Simulation summary

compound & space group & case & lab value & theory & result \\
\hline
Cs$_2$Hf(BO$_3$)$_2$ & #166 & - & - & HSE06 & calculated energy band gap 5.7 eV \\
PtAlSi & #216 & wavelength: 633, thickness: 10 & - & PBE, from the optical spectrum & intraband plasma frequency 6.98 eV \\
rock-salt SrO & Fm-3m & start: r²SCAN & smallest direct gap = 5.79 eV (at X, at an unstated temperature, by optical measurements, on a single crystal) & G₀W₀@r2SCAN & G0W0-corrected r2SCAN minimum direct band gap 5.73 eV; E$_g$,dir − E$_g$ (G0W0 on r2SCAN) 0.12 eV \\
Sr$_2$Mg$_{14}$Cd$_3$ & #166 & - & - & r2SCAN & magnetization M 0.0 Bohr magnetons per atom \\